Sc3Hf2Sb3 in P63/mcm, no. 193
functional: r2SCAN+rVV10
net magnetic moment μ: 0.0 μB/atom

Hf5NiSn3(0001) in P63/mcm, no. 193, spin polarization neglected
functional: DFT-r2SCAN
remark: perhaps lowered by a distortion
specific surface energy: 1.6 J/m²

monoclinic GeAs, start: r²SCAN
functional: G₀W₀@r2SCAN
minimum direct G0W0 band gap (r2SCAN starting point): 1.15 eV
energy difference between the lowest direct and fundamental quasiparticle gaps (G₀W₀, r²SCAN starting point): 0.00 eV
experiment: band gap 0.8 eV (monoclinic layered, single crystal, 77 K, scanning tunnelling spectroscopy)

SrCu4Si2(010) in Cmmm, no. 65, slab: large
functional: learned potential, on a structure that it relaxed and DFT didn't
machine-learning force field (MLFF) adsorption energy ΔE_ads of C at a geometry relaxed only with the MLFF: 3.55 eV

monoclinic CaSi2O5
functional: r2SCAN+rVV10
average volume per atom: 10 Å^3/atom
experiment: volume 10.00 Å³/atom (diffraction)

Fe2Co13 in P-1
functional: DFT-r2SCAN
mass per unit volume: 8.87 g/cm3
energy relative to competing phases: 59 meV per atom
cohesion energy: 4.72 eV atom⁻¹
Fermi-level density of states: 0.66 per eV per atom

eta-Zr4Cu2O
functional: DFT-r2SCAN
calculated E_gap: 0.0 eV

Nb5Pd4P4 in I4/m, no. 87
functional: DFT-r2SCAN
elongation of the Wulff shape: 1.18
flatness of the crystal's equilibrium form: 1
fractional area of the dominant set of symmetry-equivalent faces on the Wulff polyhedron: 24 %
weighted surface energy of the Wulff shape: 1.72 J/m²
formation energy E_f of 5 nm NPs: -0.617 eV atom⁻¹
ECS sphericity: 0.95

Na2Pt3B in P4332, no spin
functional: DFT-r2SCAN
average volume per atom: 14 Å^3/atom

Sr2Zn2In(100) in C2/c, no. 15
functional: DFT-r2SCAN
specific surface energy: 0.6 J/m²

Ba3Y4O9 in R3, no. 146
functional: DFT-HSE06
net magnetic moment μ: 0.0 μB/atom

BaAg2O2 in I41/amd, no. 141
functional: HSEsol
calculated E_gap: 3.1 eV

Ir2Al3 in I4/mmm, no. 139
functional: DFT-r2SCAN
E_f: -0.8 eV atom⁻¹

ScTi2Co3(110) in P4/mmm, no. 123, slab: large
functional: DFT-r2SCAN
OH adsorption energy (r2SCAN): -2.33 eV

PtSnSb in P2/m, no. 10
functional: DFT-r2SCAN
mass per unit volume: 10.17 g/cm3
energy relative to competing phases: 22 meV per atom
cohesion energy: 4.30 eV atom⁻¹
Fermi-level density of states: 0.46 per eV per atom

LaInS3 in Pnma, no. 62
functional: DFT-r2SCAN
shear modulus of elasticity: 39 GPa
elastic modulus (E): 101 GPa

Fe3Rh in P4/mmm, no. 123
functional: DFT-r2SCAN
mass per unit volume: 8.93 g/cm3
energy relative to competing phases: -13 meV per atom
cohesion energy: 5.02 eV atom⁻¹
Fermi-level density of states: 0.32 per eV per atom

GeSi2S6 in I-42d, no. 122
functional: r2SCAN+rVV10
K_0: 31 GPa

YRuGa3 in Pm-3m
functional: r2SCAN+rVV10
E_f: -0.6 eV atom⁻¹

rock-salt CaO in Fm-3m, no. 225, N_{i} defect
functional: r2SCAN, against HSE06's band edges
donor ionization energy: 3.18 eV
acceptor ionisation energy (E_A − E_V): 2.70 eV
deepest defect transition level, from the nearer of the VBM and CBM: 2.62 eV

Ti2MoCu in P4/mmm, no. 123
functional: DFT-r2SCAN
mass per unit volume: 7.03 g/cm3
energy relative to competing phases: 8 meV per atom
cohesion energy: 4.85 eV atom⁻¹
Fermi-level density of states: 0.91 per eV per atom

Sc5As4Se in Immm, no. 71
functional: DFT-r2SCAN
surface energy γ of the lowest-energy face in its most stable termination: 0.69 J/m²
work function of the most stable termination of the lowest-energy surface: 3.74 eV

Sr4V3O10 in I4/mmm, no. 139
functional: a learned potential, on slabs that it relaxed and DFT didn't
area-weighted surface energy of the Wulff shape (MLIP-relaxed slabs, no DFT relaxation): 1.064 J/m²
percentage area of the dominant form in the equilibrium habit, from slabs optimised with a machine-learned interatomic potential and not DFT: 40 %
flatness of the Wulff polyhedron based on surface slabs relaxed only with a machine-learned force field: 1.3
equilibrium morphology elongation (slabs optimised with an ML potential, not with DFT): 1
equilibrium morphology sphericity (slabs optimised by ML potential, not by DFT): 0.88

τ-Co23B6
functional: DFT-r2SCAN
net magnetic moment μ: 1.2 μB/atom